First-principles data

When Ba<sub>2</sub>H<sub>4</sub>Pd in Pnma, #62 is calculated with r2SCAN+rVV10, the formation energy is -0.65 eV/atom.
When Al<sub>8</sub>Be<sub>8</sub>N<sub>24</sub>Si<sub>7</sub>V in P1, #1 is calculated with r2SCAN meta-GGA (remark: the magnetic order is undecided), the largest local moment is 0.72 μ_B, the spontaneous magnetization is 0.03 T and the ferromagnetic stabilization energy relative to the lowest competing magnetic order is 0.0 meV per magnetic atom.
When B in dilute solid solution in C<sub>2</sub>Ta<sub>2</sub>V in R-3m, #166 is calculated with r2SCAN meta-GGA, the enthalpy of solution of B substituting for C is -0.78 eV, the E<sub>sol</sub>(B_C) at the solubility limit is 0.52 eV and the ΔV per B-for-C substitution is 1.3 Å3.
We ran r2SCAN+rVV10 on BiAsS3 in Pnma and found that its formation energy is -0.27 eV/atom.
When AgO<sub>3</sub>Se in C2/m, #12 is calculated with r2SCAN+rVV10, the mean atomic volume is 15.5 Å³ per atom.
When O<sub>8</sub>SrZn<sub>7</sub> in Cm, #8 is calculated with the study of doping limits (r2SCAN, against HSE06's band edges), the upper limit of the Fermi level under n-type doping, measured down from the CBM is -1.11 eV and the p-type doping limit relative to the valence band maximum is 0.80 eV.
When GeS in Cmcm is calculated with HSE06 hybrid DFT, the computed minimum vertical gap between the valence and conduction bands is 0.71 eV. Experiment gives GeS (Pnma) a smallest direct gap of 1.59 eV (single crystal, 295 K, photoreflectance).
We ran HSE06 hybrid DFT on H<sub>2</sub>K<sub>3</sub>NO<sub>3</sub>Si in P-1, #2 and found that its computed minimum vertical gap between the valence and conduction bands is 5.33 eV.
We ran B3LYP on ordered ZnIn<sub>0.875</sub>Al<sub>0.125</sub>PS in R3m, #160 and found that its theoretical density is 4.08 g/cm3 and its energy above the convex hull of competing phases is 52 meV/atom.
When Ba<sub>7</sub>BiO<sub>36</sub>Ti<sub>20</sub> in P1, #1 is calculated with r2SCAN+U, the theoretical density is 5.61 g/cm3 and the energy above the convex hull of competing phases is 132 meV/atom.
When Be<sub>15</sub>CaHg<sub>16</sub>Te<sub>32</sub> in I-4, #82 is calculated with HSEsol, the mean atomic volume is 27.8 Å³ per atom.
When AsGa<sub>3</sub>In<sub>28</sub>O<sub>48</sub> in P-1, #2 is calculated with HSEsol, the computed band gap is 1.43 eV.
When a neutral Pt vacancy in Sr3PtZn2 in Pnma is calculated with r2SCAN meta-GGA, the ΔM<sub>tot</sub> per vacancy is 0.17 μ_B.
We ran rev-vdW-DF2 on Sb7(PF6)F34 in P-1 and found that its theoretical density is 3.89 g/cm3 and its energy above the convex hull of competing phases is 16 meV/atom.
We ran HSE06 hybrid DFT on C<sub>3</sub>S<sub>8</sub> in P-1, #2 and found that its computed minimum vertical gap between the valence and conduction bands is 2.52 eV.
When the (0001) surface of Zr3Al in P63/mmc is calculated with r2SCAN meta-GGA, the surface energy σ is 1.83 J/m².
When the GeO<sub>4</sub>Zn<sub>2</sub> (2 1 0) surface in Pnma, #62 is calculated with r2SCAN meta-GGA, the IP is 7.36 eV.
We ran r2SCAN meta-GGA on Ag<sub>2</sub>AlBSe<sub>4</sub> in I-4, #82 and found that its lowest antisite pair formation energy is 0.30 eV.
When Al10Si2O19 in Pm is calculated with r2SCAN meta-GGA, the shear modulus is 69 GPa and the E is 176 GPa.
When the Bi<sub>2</sub>FeO<sub>6</sub> (0 0 1) surface in P4<sub>2</sub>/mnm, #136 is calculated with r2SCAN meta-GGA, the work function Φ is 6.27 eV.
When a bromine dopant on a selenium site (BrSe) in ordered Bi<sub>2</sub>Te<sub>1.5</sub>Se<sub>1.5</sub> in R3m, #160 is calculated with a hydrogen-like model (on r2SCAN+rVV10's band mass) (remark: a hydrogen-like estimate), the E<sub>C</sub> − E<sub>D</sub> (HSE06) is 0.00 eV and the HSE06 trap depth of the deepest defect level, relative to the nearest band edge is 0.00 eV.
When Ca3Cu4Ge4 in Immm is calculated with r2SCAN+rVV10, the formation energy is -0.47 eV/atom.
When As<sub>3</sub>KPd<sub>5</sub> in Cmcm, #63 is calculated with r2SCAN meta-GGA, the bulk modulus K is 92 GPa.
When the (011) surface of Zr3ZnN in Cmcm is calculated with DFT-LDA, the surface energy σ is 2.03 J/m².